DFT results

1. GaIn2Sb2As in No. 156: PBE mean atomic volume 32 Å³ per atom
2. InAl3P2As2 in Pmm2, +1.6% uniaxial strain along [100]: PBE mean atomic volume 24 Å³ per atom
3. 19H-SiC in P3m1: Tersoff (force field) mean atomic volume 10 Å³ per atom [experiment: volume 10.34 Å³/atom (diffraction)]
4. hafnium titanium niobium oxide (HfTiNb2O8) in No. 21: MACE-MPA-0 (machine-learned potential) mean atomic volume 13 Å³ per atom
5. sodium hydride (NaH) in No. 225: PBE mean atomic volume 14 Å³ per atom [experiment: volume 14.53 Å³/atom (diffraction)]
6. BaHg2SnO5 in P3m1: revPBE+D3(BJ) mean atomic volume 16 Å³ per atom
7. intermetallic CoNiCu2 in No. 44, under uniaxial strain of +3% in the [001] direction: PBEsol mean atomic volume 11 Å³ per atom
8. palladium cobalt selenide (PdCoSe2) in No. 166, +2.4% (0001) biaxial strain: PBE mean atomic volume 19 Å³ per atom
9. Fe in I4/mmm: WC mean atomic volume 10 Å³ per atom [experiment: Fe (Im-3m): volume 11.84 Å³/atom (diffraction)]
10. KCsTeCl6 in No. 216, +4.5% (111) biaxial strain: PET-MAD-S 1.6 (machine-learned potential) mean atomic volume 33 Å³ per atom
11. NiAs-type MoN in P63/mmc, -2% uniaxial strain along [1-100]: MACE-MPA-0 (machine-learned potential) mean atomic volume 10 Å³ per atom [experiment: unstrained MoN (P63mc): volume 10.01 Å³/atom (diffraction)]
12. bismuth chloride (BiCl3) in No. 221, -1% (001) biaxial strain: PET-MAD-S 1.6 (machine-learned potential) mean atomic volume 39 Å³ per atom [experiment: unstrained BiCl3 (Pna21): volume 27.58 Å³/atom (diffraction)]
13. KRbCu2O3 in R-3m: r2SCAN mean atomic volume 24 Å³ per atom
14. lead strontium tin selenide (PbSrSn2Se6) in No. 44: PET-MAD-S 1.6 (machine-learned potential) mean atomic volume 28 Å³ per atom
15. TaO2H in No. 123: PBEsol mean atomic volume 14 Å³ per atom
16. lanthanum yttrium nitride (LaYN2) in No. 12: PBE mean atomic volume 17 Å³ per atom
17. ruthenium palladium germanide (RuPdGe2) in No. 31: r2SCAN mean atomic volume 15 Å³ per atom
18. zirconium titanium niobium nitride (Zr2Ti2NbN5) in No. 71, under an applied pressure of 16 GPa: PBEsol mean atomic volume 10 Å³ per atom
19. strontium titanium ruthenium oxide (Sr2TiRuO6) in No. 123, under an applied pressure of 3 GPa: PBEsol (remark: doubtful) mean atomic volume 12 Å³ per atom
20. ZrTi2N3 in P-3m1: PET-OMAD-S (machine-learned potential) mean atomic volume 10 Å³ per atom
21. lead titanium zirconium oxide (Pb3TiZr2O9) in No. 65: PBEsol mean atomic volume 14 Å³ per atom
22. barium strontium niobium oxide (BaSrNb2O6) in No. 225, +1% (001) biaxial strain: CHGNet 0.3.0 (machine-learned potential) mean atomic volume 14 Å³ per atom
23. Mo2Ru3 in R-3m: PET-OMat-S (machine-learned potential) mean atomic volume 15 Å³ per atom
24. strontium chromium arsenide (SrCr2As2) in No. 139, under uniaxial strain of +1.2% in the [001] direction: PET-OMat-S (machine-learned potential) (remark: doubtful: it relaxed to a cell whose proportions differ from the given one's by over 8%) mean atomic volume 21 Å³ per atom